First-principles data

With PBEsol+SOC, we obtain for Br6GeMn2 (P-31m) (P-31m configuration, 33% heteroatomic pairs) a highest spin magnetic moment among all atomic sites of 4.421 μ_B and a largest magnitude of the atomic orbital moment μ_L of 0.013 μ_B.
Calculations on KRuF6 (R-3) with DD-r²SCANH yield a highest spin magnetic moment among all atomic sites of 2.432 μ_B and a median optical transition energy of 14.19 eV.
Calculations on Ni7Ti (P-6m2) (using the VNi7 cell parameters) with AM05 yield a highest spin magnetic moment among all atomic sites of 0.220 μ_B.
Calculations on BaFeO6ScSr (F-43m) (using the BaSrLaFeO6 cell parameters) with WC yield a highest spin magnetic moment among all atomic sites of 2.304 μ_B.
With revTPSS, we obtain for SrCu3Ge4O12 (Im-3) a highest spin magnetic moment among all atomic sites of 0.630 μ_B.
With r²SCAN, we obtain for Ag2CuFeO8P2 (P-4) (uniaxial [001] strain of +1.5%) a highest spin magnetic moment among all atomic sites of 3.629 μ_B, a strain energy of 0.126 meV/atom and a σ (uniaxial, tension positive) of 0.182 GPa.
Calculations on AlFe2Ir2SnTi2 (P-4m2) (uniaxial [110] strain of -1%) with HISS (remark: doubtful: the cells may be in different spin or electronic states, so their differences needn't come from the stated change) yield a highest spin magnetic moment among all atomic sites of 0.927 μ_B, a strain energy of -3.969 meV/atom and a σ (uniaxial, tension positive) of -4.196 GPa.
With PBEsol, we obtain for Mg2ZnCoF8 (P-1) (+3.38% shear strain between [100] and [001]) a highest spin magnetic moment among all atomic sites of 2.540 μ_B, a strain energy of 3.007 meV/atom and a σ_shear of 2.526 GPa.
Calculations on trirutile O6Ta2V ((001) biaxial strain, ε = +3%) with EV93 (remark: not the ground state) yield a highest spin magnetic moment among all atomic sites of 2.445 μ_B and a median optical transition energy of 4.247 eV.
With HSE06+D3(BJ), we obtain for Cl2CuH4O2 (Pmna) a highest spin magnetic moment among all atomic sites of 0.731 μ_B.
With LDA, we obtain for BaCu3O4 (Cmmm) (uniaxial [001] strain of +2.25%) (remark: doubtful) a highest spin magnetic moment among all atomic sites of 0.000 μ_B.
With PBEsol, we obtain for O4Te3U4 (I4/mmm) (uniaxial [001] strain of +3%) a highest spin magnetic moment among all atomic sites of 1.895 μ_B, a strain energy of 2.333 meV/atom and a σ (uniaxial, tension positive) of 1.001 GPa.
Calculations on S6Se2VW3 (P3m1) with HSEsol yield a highest spin magnetic moment among all atomic sites of 1.222 μ_B.
With LAK, we obtain for Cs2RuCl2Br4 (I4/mmm) a highest spin magnetic moment among all atomic sites of 1.604 μ_B.
With BLYP+U, we obtain for CdMnNbO6Zn (P1) (magnetic ordering: ferromagnetic) a highest spin magnetic moment among all atomic sites of 3.823 μ_B.
Experimentally, unstrained NiTiO3 (trigonal, R-3) has an ordered moment of 2.2 μB (for Ni, 4.2 K). Calculations on nickel titanium oxide (R32) ((0001) biaxial strain, ε_∥ = -4.5%, ε_⊥ = 0) with PBEsol (remark: not the ground state; doubtful: the cell isn't fully relaxed) yield a highest spin magnetic moment among all atomic sites of 1.425 μ_B, a strain energy of 73.58 meV/atom and an average of the two in-plane principal stresses (tension taken as positive) of -25.19 GPa.
With HSE06, we obtain for Ba2IrO6Sc (P4/mmm) (P4/mmm configuration, 67% heteroatomic pairs) a highest spin magnetic moment among all atomic sites of 1.149 μ_B.
Experimentally, unstrained V2O3 (R-3c) has an ordered moment of 1.2 μB (for V). With HSE06, we obtain for corundum-type vanadium trioxide (R-3c) (uniaxial [11-20] strain of +1%) a highest spin magnetic moment among all atomic sites of 1.898 μ_B.
Calculations on AlCr (Fd-3m) ((110) biaxial strain, ε = +3%) with rMS-RPBEl yield a highest spin magnetic moment among all atomic sites of 2.865 μ_B, a strain energy of 17.04 meV/atom and an average of the two in-plane principal stresses (tension taken as positive) of 6.193 GPa.
Calculations on Ba4O12Ru2TaZr (R-3m) ((0001) biaxial strain, ε_∥ = +1%, ε_⊥ = 0) with PBEsol yield a highest spin magnetic moment among all atomic sites of 0.879 μ_B, a strain energy of 2.499 meV/atom and an average of the two in-plane principal stresses (tension taken as positive) of 2.777 GPa.
With PBEsol, we obtain for FeIn3Zr2 (P63/mmc) (remark: not the ground state; doubtful) a highest spin magnetic moment among all atomic sites of 2.210 μ_B.
With r²SCAN+D3(BJ), we obtain for FeTeCl7 (P1) a highest spin magnetic moment among all atomic sites of 3.874 μ_B.
Measurements on unstrained MnRbSb (P4/nmm) find an ordered moment of 4.22 μB (powder, for Mn, 9.9 K, neutron diffraction). With HSE06, we obtain for MnRbSb (P4/nmm) (using the RbMnAs cell parameters) (remark: doubtful: this method may have relaxed the cell to another structure than the given one) a highest spin magnetic moment among all atomic sites of 4.148 μ_B.
With rSCAN, we obtain for F6MgMnRb2 (P4/mmm) ((001) biaxial strain, ε = +1.5%) (remark: not the ground state) a highest spin magnetic moment among all atomic sites of 4.619 μ_B.
Calculations on LaO6RuSr2 (P-1) (using the Ba2LaRuO6 cell parameters) with r²SCAN yield a highest spin magnetic moment among all atomic sites of 2.142 μ_B.
With PBEsol, we obtain for Cl6KNaU (Cm) a highest spin magnetic moment among all atomic sites of 2.046 μ_B.
Calculations on ErOCl (P4/nmm) with HSE06 yield a highest spin magnetic moment among all atomic sites of 2.951 μ_B.
With PBEsol, we obtain for AsGd3O7 (C2221) (using the Gd3NbO7 cell parameters) a highest spin magnetic moment among all atomic sites of 6.780 μ_B.
Calculations on MoS8Ti2Zr (P2/m) (uniaxial [100] strain of -2.25%, laterally clamped) with HSE12 yield a highest spin magnetic moment among all atomic sites of 1.517 μ_B.
Calculations on TiMoVO6 (P-31c) with TASK yield a highest spin magnetic moment among all atomic sites of 1.676 μ_B.
Calculations on BiFeNa2O4 (P2/m) with MS-B86bl yield a highest spin magnetic moment among all atomic sites of 3.993 μ_B.
Experiment gives unstrained LaFeO3 (orthorhombic perovskite, Pnma) an ordered moment of 4.6 μB (for Fe). Calculations on LaFeO3 (Imma) (-0.8% biaxial strain in the (001) plane) with HSE06 yield a highest spin magnetic moment among all atomic sites of 4.183 μ_B, a strain energy of 1.474 meV/atom and an average of the two in-plane principal stresses (tension taken as positive) of -2.476 GPa.